DFT results

| compound | symmetry | system | experimental value | method | remark | result |
|---|---|---|---|---|---|---|
| CaPdCu | Imma | (031) surface | - | r²SCAN | - | vacuum work function 3.10 eV |
| monoclinic Bi3InS6 | P21/m, #11 | spin-paired calculation | - | r²SCAN+rVV10 | - | formation energy from the elements -0.52 eV atom⁻¹ |
| orthorhombic CuGeAsS | Pca21, #29 | V_S^0 center | - | r²SCAN | - | net magnetic moment of the vacancy supercell relative to the pristine supercell 0.00 μ_B |
| Be35MoO36 | P3m1 | - | - | r²SCAN0 | the magnetic order is undecided | max. atomic moment 1.92 μ_B; saturation magnetization 0.09 T |
| orthorhombic bismuth fluoride | Pnma, #62 | - | BiF3 (Fm-3m): volume = 12.10 Å³/atom (295 K, diffraction) | r²SCAN+rVV10 | - | V/N 13.2 A^3/atom |
| tetragonal Ga2SnTe | I-42d, #122 | - | - | LDA | - | ρ 5.60 g/cc; E_compound − E_competing phases 49 meV/atom; total density of states (TDOS) at E_F 0.00 per eV per atom |
| tetragonal BeZnSi2As4 | I-4, #82 | - | - | r²SCAN | - | bulk modulus K 80 GPa |
| zinc-blende magnesia | - | - | MgO (Fm-3m): cohesive energy = 5.2 eV per atom (from formation heats); MgO (periclase, cubic, Fm-3m): density = 3.6 g/cm³ | r²SCAN | - | ρ 2.83 g/cc; E_compound − E_competing phases 153 meV/atom; cohesive energy E_c 5.11 eV atom⁻¹ |
| tetragonal Cu2InO4 | I41/a, #88 | - | - | r²SCAN+rVV10 | - | formation energy from the elements -1.16 eV atom⁻¹ |
| monoclinic LiBa3N | C2/m, #12 | - | - | r²SCAN | - | ρ 3.58 g/cc; E_compound − E_competing phases -26 meV/atom; cohesive energy E_c 2.88 eV atom⁻¹; total density of states (TDOS) at E_F 0.78 per eV per atom |
| Sc5Pt2 | Ibam | - | - | r²SCAN | - | surface energy for the energetically favored orientation and termination 1.23 J/m^2; Φ (lowest-energy face, lowest-energy termination) 2.86 eV |
| triclinic In8Tc(PF6)7F6 | P1, #1 | (110) slab | - | r²SCAN | - | surface energy per unit area 0.07 J/m^2 |
| monoclinic GeMo2O8 | P2/c, #13 | - | - | HSE06 | - | calculated energy band gap 3.91 eV |
| La2Al17 | R-3m | - | - | r²SCAN | - | bulk modulus K 81 GPa |
| monoclinic Fe3Si2O8 | P21/c, #14 | - | density = 4.11 g/cm³ (laihunite, calculated from X-ray cell) | r²SCAN | - | ρ 4.14 g/cc; E_compound − E_competing phases 88 meV/atom; cohesive energy E_c 5.73 eV atom⁻¹ |
| Nb2AlC MAX phase | - | (10-10) slab | - | RPBE | - | RPBE adsorption energy of H -0.528 eV |
| rhombohedral Mg4ZnSe5 | R3m, #160 | Ge_Se center | - | the study of a defect (r²SCAN+rVV10, against HSE06's band edges) | - | E_f(defect) at E_F = (E_V + E_C)/2 for the most favorable chemical potentials 2.98 eV |
| 6H hexagonal perovskite Ba3Fe2WO9 | - | - | - | r²SCAN | - | total magnetic moment per atom 0.00 μB per atom |
| Sn6GeO8 | P63mc | - | - | HSE06 | - | calculated energy band gap 2.62 eV |
| monoclinic Mg5ZnO6 | C2/m, #12 | V_O center | - | the study of a defect in DD-RSH-CAM (on r²SCAN's structures) | - | distance of the deepest charge transition level from the closer band edge, calculated with DD-RSH-CAM 3.70 eV; anion vacancy donor level below the conduction band minimum (DD-RSH-CAM) 2.88 eV |
| trigonal Mn2Fe3Al4 | P-3m1, #164 | (10-13) slab | - | RPBE | on (10−13), next to Al, Fe and Mn | activation barrier E_a for dissociating gaseous N2 on the surface, calculated with the RPBE functional 1.21 eV; RPBE energy of N2 fragments coadsorbed on neighboring sites -1.56 eV; RPBE transition-state energy for N2 dissociation 1.206 eV |
| Sr3SbBO3 | P63/mmc | - | - | HSE06 | - | calculated minimum direct band gap 3.03 eV |
| α-Y2TiO5 | - | Kr_i center | - | the study of a defect (r²SCAN, against HSE06's band edges) | - | E_f(defect) at E_F = (E_V + E_C)/2 for the most favorable chemical potentials 3.79 eV; interstitial formation energy at mid-gap (elemental reference) 3.79 eV |
| CsCl-type ruthenium monosilicide | - | spin-paired calculation | - | r²SCAN | - | V/N 12.4 A^3/atom |